First-principles data

Compound  Space group  Method  Average volume per atom [Å^3/atom]  experiment
InBa3S4Cl  I4/mcm, no. 140  optB88-vdW  28.1  volume = 27.93 Å³/atom (296 K, diffraction)